DFT results

Compound	Space group	System	Theory	Result	lab value
ordered Mg0.5Cd0.25Zn0.25S	P3m1, no. 156	P3m1 order with 20% unlike pairs	HSE06+BSE	RI at 589 nm (incl. excitons) 2.401	-
Sr3Ti2O7 (strontium titanium oxide)	I4/mmm, no. 139	on the lattice of Sr3Ge2O7	HSE	calculated energy band gap 3.55 eV	unstrained Sr3Ti2O7 (I4/mmm): band gap 3.14 eV (powder, UV-visible diffuse reflectance)